Computed values

compound; space group; case; functional; remark; result; observed
hexagonal CoPb8; #189; -; PET-OMat-S (machine-learned potential); -; "Voigt–Reuss–Hill shear modulus 4.05 GPa; aggregate Young's modulus Y (VRH) 11.72 GPa; C11 39.82 GPa; C12 38.34 GPa; C13 34.75 GPa; C33 43.07 GPa"; -
tetragonal BaCaBi; #129; -; mBEEF; -; formation energy per atom -0.8 eV per atom; -
trigonal Cd3SSe2; #156; -; AM05; -; effective mass of electrons 0.08 m_e; -
monoclinic InAl3N4; #6; +1% biaxial strain in the (001) plane; MACE-MPA-0+D3(BJ) (machine-learned potential); -; volume per atom 12 Å³/atom; -
monoclinic CoTiRhSe4; #8; -; PBEsol; -; volume per atom 17 Å³/atom; -
GeSi2; P-3m1; -2.4% biaxial strain in the (0001) plane; HSE06; -; calculated band-gap energy 0.6 eV; -
tetragonal Ti2W2AgCu5; #99; -; BLYP; -; "density of states within about 0.2 eV of the Fermi energy 0.649 states/eV per atom; maximum spin magnetic moment on a single atom 0.003 μ_B"; -
tetragonal Sr3Ru2Se7; #139; -; PBEsol; -; density of states within about 0.4 eV of the Fermi energy 0.709 states/eV per atom; -
Ti4SnSiN2; P-6m2; -; PET-OMat-S (machine-learned potential); -; "Voigt–Reuss–Hill shear modulus 91.34 GPa; aggregate Young's modulus Y (VRH) 230.8 GPa; C11 248.4 GPa; C12 97.94 GPa; C13 119.7 GPa; C33 301.5 GPa"; -
layered perovskite K2SrTa2O7; -; -1% uniaxial strain along [110]; HSE06; -; effective mass of electrons 0.44 m_e; -
cubic HfPtCuIn; #216; -; r²SCAN; -; "C44 80.19 GPa; polycrystalline Poisson's ratio ν (Hill average) 0.384"; -
ZrIrSi; Pnma; -; PBEsol; -; B0 218 GPa; -
trigonal Ca2Al2Te5; #164; -; MN12-SX; -; calculated band-gap energy 1.4 eV; -
orthorhombic CaIrIn2; #63; -; vdW-DF; -; density of states within about 0.2 eV of the Fermi energy 0.472 states/eV per atom; -
orthorhombic C8O4Te2; #58; +2% biaxial strain in the (001) plane; rVV10; -; minimum optical phonon frequency ω_min at the Γ point (imaginary modes negative) 21.56 1/cm; -
monoclinic Cs2Ba2STe2; #12; -; CAM-B3LYP; -; calculated band-gap energy 5.4 eV; -
cubic Hf6TlGaN; #216; -; PET-OMat-S (machine-learned potential); without LO-TO splitting; highest phonon wavenumber at q = 0 (without LO–TO splitting) 477 1/cm; -
Sr2Ta2O7; C2/m; -; B1WC; -; calculated smallest direct gap 6.108 eV; Sr2Ta2O7 (Cmcm): band gap 4.6 eV
cubic Rh7Zn; #225; -; N12; -; volume per atom 14 Å³/atom; -
C4H6As10; P21/c; at 0.5 GPa; rVV10; -; volume per atom 17 Å³/atom; -
cubic lithium oxide; #225; -; MACE-MPA-0 (machine-learned potential); -; "Voigt–Reuss–Hill shear modulus 57.54 GPa; aggregate Young's modulus Y (VRH) 140.6 GPa; C11 191.2 GPa; C12 30.63 GPa; C44 45.93 GPa; polycrystalline Poisson's ratio ν (Hill average) 0.222"; Young's modulus 140 GPa (ceramic), C11 202 GPa (300 K, inelastic neutron scattering), C12 25 GPa, C44 59 GPa (300 K, inelastic neutron scattering)
orthorhombic W5Co; #65; -2.25% uniaxial strain along [100], other dimensions held; HSE06; -; "density of states within about 0.2 eV of the Fermi energy 0.373 states/eV per atom; spin polarization P close to the Fermi level 15.88 %; maximum spin magnetic moment on a single atom 2.056 μ_B"; -
tetragonal Ti5WCo4; #123; -; LDA; doubtful: it includes the strain energy of another functional's geometry; formation energy per atom -0.3 eV per atom; -
CuAlSnSe4; I-4; -; r²SCAN; -; "lowest photon energy hν with α ≥ 10 μm⁻¹ 1.651 eV; reflectance at 589 nm 23.75 %; real refractive index (589 nm) 2.663; optical constant k at λ = 589 nm 0.743; real refractive index (193 nm) 2.250; optical constant k at λ = 193 nm 1.991"; -